crystal	symmetry	system	observed	theory	calculated band gap [eV]
Cu3Se2	R32	+3.6% biaxial strain in the (0001) plane	-	HSE12s	0.0
SnSi$_7$C$_3$Ge$_5$	R3m, #160	applied [1$\bar{1}$00]–[11$\bar{2}$0] shear of +1.5%	-	HSE06	0.0
POF	P2$_1$, #4	under uniaxial strain of +3.6% in the [001] direction, other dimensions fixed	-	SG4	4.1
Pt2GeSi	P4/nmm	-	-	HSE06	0.0
PdPtB	P2/m, #10	biaxially strained by +0.75% in the (001) plane	-	BLYP	0.0
Sc$_3$Se$_2$S	Immm, #71	-	-	optB88-vdW	0.0
fergusonite lutetium orthoniobate	C2/c, #15	-	-	HSE06	5.3
YTi$_2$Al$_4$	I4/mmm, #139	-	-	PBEsol	0.0
Li$_2$Al$_2$SeS$_3$	P1, #1	-	-	BLYP	3.6
Mg$_5$ZrTa$_3$	C2/m, #12	C2/m chemical order, 43% hetero-pairs	-	r²SCAN	0.0
PdS2Br6	P-1	-	-	HSEsol	2.2
L12 Ni3Sn	Pm-3m	+1% biaxial strain in the (001) plane, other dimensions held	unstrained Ni3Sn (P63/mmc): band gap = 0 eV (metallic, no gap)	PBEsol+SOC	0.0
Pt$_5$Au	Cmmm, #65	-	-	HSE06	0.0
C$_{12}$H$_4$N$_4$S$_3$	Pna2$_1$, #33	1.5 GPa	-	rVV10	1.1
YScSe	P4/nmm, #129	biaxially strained by -0.8% in the (001) plane	-	LAK	0.0
Al$_2$Se$_3$S$_2$	Cm, #8	-	-	PBEsol	1.8